DFT results

Compound	Symmetry	Method	Average volume per atom [Å3/atom]	observed
LiOH	P4/nmm	DFT-LDA	8.0	volume 9.08 Å³/atom (diffraction)
Si₅GeC₂	P4̄2m	DFT-LDA	14.4	-
SnSi3C4	P3m1	DFT (PBEsol)	11.7	-
Sn	P6₃/mmc	DFT-LDA	34.2	Sn (I41/amd): volume 27.06 Å³/atom (298 K, diffraction)
Sn₂SiGe	Imm2	PET-OMat-S (machine-learned potential)	28.9	-
Zn2NCl	R3m	PBE+D3(BJ)	16.6	-
WTe2	Pmn21	rev-vdW-DF2	26.0	-
NbTaScLaO₈	Cm	SevenNet-l3i5 (machine-learned potential)	14.0	-
AuCu3Sn4	C2/m	PET-OMat-S (machine-learned potential)	20.6	-
TiZrHf₂O₈	P2/m	MACE-MPA-0 (machine-learned potential)	12.3	-
Mg3ZnSe2S2	P4/mmm	PBE+D3	19.0	-
InAs	-	SevenNet-l3i5 (machine-learned potential)	29.7	volume 27.79 Å³/atom (diffraction)
MoTe₂	P2₁/m	PBE+D3(BJ)	24.2	MoTe2 (P63/mmc): volume 24.96 Å³/atom (diffraction)
Y4CaCdSe8	F-43m	PET-MAD-S 1.6 (machine-learned potential)	29.8	-
rock salt BaS	-	DFT (PBE)	33.4	volume 32.58 Å³/atom (diffraction)
LuNaO₂	I4₁/amd	MACE-MPA-0 (machine-learned potential)	13.0	-
Al₅GaAs₅P	Pmm2	PET-OMat-S (machine-learned potential)	23.1	-
hexagonal BiNa₃	P6₃/mmc	PET-MAD-S 1.6 (machine-learned potential)	29.1	-
Pd2GeSi	P21	PET-MAD-S 1.6 (machine-learned potential)	15.3	-
Mo₅W	P2/m	PET-OMat-S (machine-learned potential)	15.9	-
NbSeSBr₂	C2/m	MACE-MPA-0+D3(BJ) (machine-learned potential)	24.0	-
Ti₂Cl₃I₃	Pm	optB88-vdW	30.4	-
VNb₄Ta₃N₈	Cm	r2SCAN meta-GGA	10.6	-
AlGa₂As₃	Cm	PET-OMAD-S+D3(BJ) (machine-learned potential)	22.1	-
chalcopyrite AgAlSe2	I-42d	DFT (PBEsol)	24.1	volume 23.83 Å³/atom (diffraction)
AlGa₃In₂Sb₆	Cm	r2SCAN meta-GGA	31.0	-
γ-TaNO	-	DFT (PBEsol)	13.4	volume 13.51 Å³/atom (diffraction)
SnGe₃S₆Se₂	R3̄m	DFT-LDA	20.3	-
WPt	Pmma	EAM (force field)	16.8	-
SnGe₂SeTe₂	P3m1	DFT (PBE)	28.4	-
BaSrCa4F12	C2/m	PBE+D3(BJ)	15.2	-
Hf₃S₄Se₂	C2/m	r²SCAN+D3(BJ)	23.4	-